Computed values

1. Zr2HgPbN (P-3m1, no. 164): DFT (r2SCAN) magnetization M 0.0 μ_B/atom
2. TaSiAs (P4/nmm, no. 129): DFT (r2SCAN) magnetization M 0.0 μ_B/atom
3. BeZnAl6As8 (F-43m, no. 216): DFT (r2SCAN) magnetization M 0.0 μ_B/atom
4. rocksalt ScAs: DFT-PBE magnetization M 0.0 μ_B/atom
5. ReAlSi (P4/nmm): DFT (LDA) magnetization M 0.0 μ_B/atom
6. Heusler CuAuZn2 (Fm-3m): DFT-PBE magnetization M 0.0 μ_B/atom
7. fluorite-type LaH2: DFT-PBE magnetization M 0.0 μ_B/atom
8. Cs4S5 (Cm, no. 8): r2SCAN+rVV10 magnetization M 0.0 μ_B/atom
9. defect chalcopyrite CdAl2Se4 (I-4, no. 82): DFT (r2SCAN) magnetization M 0.0 μ_B/atom
10. Ba2Ce4Rh11 (P-3m1, no. 164): DFT-PBE magnetization M 0.0 μ_B/atom
11. Pd3Te2 (R32, no. 155): DFT (r2SCAN) magnetization M 0.0 μ_B/atom
12. La4AsO4I (Cmmm): r2SCAN+rVV10 magnetization M 0.0 μ_B/atom
13. Pt3B (Cm): DFT (r2SCAN) magnetization M 0.0 μ_B/atom
14. BSe (P63mc): r2SCAN+rVV10 magnetization M 0.0 μ_B/atom
15. La2Co2AlGe (P4mm, no. 99): DFT-PBEsol magnetization M 0.0 μ_B/atom
16. La2TeBr2 (P-3m1, no. 164): vdW-DF3-opt2 magnetization M 0.0 μ_B/atom
17. BaLa3 (Pm-3m, no. 221): DFT-PBE magnetization M 0.0 μ_B/atom
18. NdCoSi2 (Cmcm, no. 63): DFT (r2SCAN) (remark: 4f moments left out) magnetization M 0.0 μ_B/atom
19. U3Cu4Ge4 (Immm, no. 71): DFT (r2SCAN) magnetization M 0.0 μ_B/atom [experimental value: net moment 0.464 μB/atom (along a, on a single crystal)]
20. PbFCl-type SmOCl: DFT (r2SCAN) (remark: 4f moments left out) magnetization M 0.0 μ_B/atom
21. ScRe2BC (Cmcm, no. 63): DFT (r2SCAN) magnetization M 0.0 μ_B/atom
22. RhPtGa2 (Fm-3m): DFT (r2SCAN) magnetization M 0.0 μ_B/atom
23. YNb9 (P4/nmm, no. 129): DFT-PBE magnetization M 0.0 μ_B/atom
24. La2Ru2Ag (I4/mmm, no. 139): DFT-PBE magnetization M 0.0 μ_B/atom
25. BaSc4Ru2Sb (Cmcm): DFT-PBE magnetization M 0.0 μ_B/atom
26. Ti3N4 (P6_3/m, no. 176): DFT (r2SCAN) magnetization M 0.0 μ_B/atom
27. BiPO4 (I41/amd): DFT (r2SCAN) magnetization M 0.0 μ_B/atom
28. Ruddlesden-Popper Rb3Cd2Cl7: r2SCAN+rVV10 magnetization M 0.0 μ_B/atom
29. Mg3Zn4Ge4TeO18 (P3, no. 143): DFT-PBEsol magnetization M 0.0 μ_B/atom
30. Ca4SiN4 (P21/c): DFT (r2SCAN) magnetization M 0.0 μ_B/atom
31. PdAuGa2 (P2_1, no. 4): DFT-PBE magnetization M 0.0 μ_B/atom
32. CaB2O4 (Pbcn, no. 60): DFT (r2SCAN) magnetization M 0.0 μ_B/atom